Simulation summary

Crystal	Symmetry	Case	experimental value	Theory	V/N [Å^3/atom]
Au	Fm-3m, #225	-	volume = 16.88 Å³/atom (293 K, diffraction)	PBEsol	17
Co<sub>3</sub>NiSi<sub>4</sub>	R3, #146	-	-	PET-OMAD-S (machine-learned potential)	11
BiIn2GaO6	R3	-	-	MACE-MPA-0 (machine-learned potential)	13
AuInSe<sub>2</sub>	P3m1, #156	-	-	SevenNet-0 (machine-learned potential)	29
BaCaLuAsO<sub>6</sub>	P4<sub>2</sub>/mmc, #131	under biaxial strain of +2% in the (001) plane	-	PBE	14
SnGeSi<sub>6</sub>	P1, #1	67% unlike-species pairs, P1 ordering	-	PBE	22
RuRhAl<sub>2</sub>	P4/mmm, #123	-2% axial strain in the [110] direction	-	PBE	13
Cr<sub>2</sub>F<sub>5</sub>	C2/c, #15	-	volume = 12.87 Å³/atom (diffraction)	PBE	13
1T-TiSe<sub>2</sub>	-	-	volume = 21.80 Å³/atom (diffraction)	PBE+D3(BJ)	20
In<sub>3</sub>Ga<sub>2</sub>P<sub>3</sub>As<sub>2</sub>	R3m, #160	at 3 GPa	-	r²SCAN+D4	23
FeCoPdNi	Pmmm, #47	-	-	PBEsol	12
ThPdSn	F-43m, #216	-	-	LDA	25
Li<sub>2</sub>Fe<sub>2</sub>B<sub>2</sub>O<sub>7</sub>	P-31c, #163	-	-	PBE+U	12
GaCBr	P-3m1, #164	-	-	rev-vdW-DF2	17
AlB<sub>3</sub>P<sub>4</sub>	P-6m2, #187	-	-	PET-OMat-S+D3(BJ) (machine-learned potential)	18
Hf<sub>2</sub>Zr<sub>2</sub>CN<sub>3</sub>	R-3m, #166	-	-	PET-MAD-S 1.6 (machine-learned potential)	12